First-principles data

Hf2IrPd (space group C2/m), (001) surface, 6.6 Å film; r2SCAN; surface energy 2.1 J/m2
hexagonal LaRhGa (space group No. 194); r2SCAN; formation energy -0.8 eV/atom
orthorhombic Pt5Zn3 (space group No. 65); r2SCAN; density of states within about 0.4 eV of the Fermi level 0.477 states/eV per atom
trigonal Sr2NH (space group No. 164); TM; calculated band gap 1.6 eV
orthorhombic CsLiHgSe2 (space group No. 67), Cu atom occupying a Hg lattice site (Cu_{Hg}), on 1 of 6 sublattice sites; B1WC; calculated widest gap near the Fermi level 2.149 eV; net spin moment of the cell 1 μB; largest spin moment on one atom 0.209 μB
PdCuP2O7 (space group C2), neutral Kr interstitial, 33-atom cell, from the pure elements; BEEF-vdW (remark: not the ground state; doubtful: it includes the strain energy of another functional's geometry); formation energy 2.4 eV
tetragonal RuNi4Al5 (space group No. 83); MACE-MPA-0 (machine-learned potential); elastic constant C44 113.4 GPa; Poisson's ratio (Hill average) 0.300; longitudinal speed of sound in a polycrystal 6.651 km/s; transverse speed of sound in a polycrystal 3.555 km/s; elastic Debye temperature 510.8 K
tetragonal MgCu2SnTe4 (space group No. 111); PBEsol (remark: doubtful: the average over energy may be far from the value at the Fermi level itself, and can even change the other way); density of states within about 0.4 eV of the Fermi level 0.225 states/eV per atom
rhombohedral MgPdF6 (space group No. 148), (10-10)-oriented surface, film 4.3 angstroms in thickness; HSE06 (remark: doubtful: it includes the strain energy of another functional's geometry); surface energy 0.8 J/m2
tetragonal La2Pt2Pd4B (space group No. 139), Ni atom occupying a Pt lattice site (Ni_{Pt}), on 1 of 8 sublattice sites; PBEsol; substitution energy 1.2 eV
trigonal Sc3HfAl8 (space group No. 156), neutral Sc-site vacancy (V_{Sc}) (next to 12 Al, 1 Hf and 3 Sc), 36 atoms per supercell; PBEsol; density of states within about 0.4 eV of the Fermi level 0.547 states/eV per atom
monoclinic CuCdGaS3 (space group No. 8); HSE06 (remark: doubtful); hole mass (harmonic mean over directions) 0.492 m_e
monoclinic Cr3Pd7 (space group No. 12), (100)-oriented surface, film 13.5 angstroms in thickness; PBEsol (remark: not the ground state); surface energy 2.0 J/m2
tetragonal LiCd2GaS4 (space group No. 121); PBEsol; bulk modulus 53 GPa
Ga5PSb4 (space group Imm2); sX-LDA; calculated band gap 0.3 eV
orthorhombic Au3In2Sb (space group No. 63), (010)-oriented surface, film 7.4 angstroms in thickness; HSE06 (remark: doubtful: it includes the strain energy of another functional's geometry); surface energy 0.6 J/m2
orthorhombic Mn3Ir5 (space group No. 65), Co atom occupying a Mn lattice site (Co_{Mn}) (next to 10 Ir and 2 Mn), on 1 of 12 sublattice sites; r2SCAN; lattice constant a 7.362 Å; lattice constant b 7.767 Å; lattice constant c 3.875 Å; mean distance from the doped site to its 12 nearest neighbours 2.682 Å; change in volume per atom -0.320 %
MgGeAs2 (space group I-42d), Mo substituting for Mg, 1 in 8; DD-r²SCANH; calculated gap between filled and empty levels 0.826 eV
NiCu3Al (space group Cm); WC; density of states within about 0.4 eV of the Fermi level 0.601 states/eV per atom; spin polarisation near the Fermi level -9.53 %; largest spin moment on one atom 0.148 μB
hexagonal La2RuIr3 (space group No. 194); BLYP; density of states within about 0.4 eV of the Fermi level 0.790 states/eV per atom
orthorhombic ordered Mg0.5Cd0.5S0.5Se0.5 (space group No. 26), (010)-oriented surface, film 14.4 angstroms in thickness; r2SCAN; surface energy 0.4 J/m2
triclinic US2O9 (space group No. 2), P atom occupying an O lattice site (P_{O}) (site 1 of 9), on 1 of 18 sublattice sites; PBEsol; net spin moment of the cell 1 μB; largest spin moment on one atom 0.287 μB
tetragonal AgGaS2; B1WC; calculated band gap 2.1 eV; vs experiment: band gap = 2.67 eV (powder, UV-visible diffuse reflectance)
orthorhombic Ca2Ag2BiSb (space group No. 26); HSE06; volume 26 Å³/atom
hexagonal VSn2 (space group No. 180); HSE06; net magnetic moment 0.3 μB/atom
tetragonal NaAlPo2 (space group No. 140), (101)-oriented surface, film 10.7 angstroms in thickness; HSE06; ionization energy 5.1 eV
tetragonal Sr2PdAg (space group No. 123), (110)-oriented surface, film 7.9 angstroms in thickness; r2SCAN (remark: doubtful); density of states within about 0.2 eV of the Fermi level 0.482 states/eV per atom
rhombohedral Au (space group No. 166), neutral O interstitial (O_{i}), 27 atoms per supercell; HISS (remark: doubtful); density of states within about 0.4 eV of the Fermi level 0.178 states/eV per atom
orthorhombic LaYO3, (100)-oriented surface, film 9.1 angstroms in thickness; r2SCAN; ionization energy 5.4 eV
monoclinic Ga3AlN3As (space group No. 6), neutral As self-interstitial (As_{i}), 32-atom cell, chemical potentials of the pure elements; HSE06 (remark: doubtful: it includes the strain energy of another functional's geometry); formation energy 4.1 eV
Nb2CN (space group P63/mmc), (11-20) surface, 7.8 Å film; MS-PBEl; density of states within about 0.2 eV of the Fermi level 0.522 states/eV per atom
rhombohedral Ti5Ru2C3 (space group No. 166), neutral Ru on the Ti site (Ru_{Ti}) (site 3 of 3), 40 atoms per supercell; PBEsol; density of states within about 0.4 eV of the Fermi level 0.535 states/eV per atom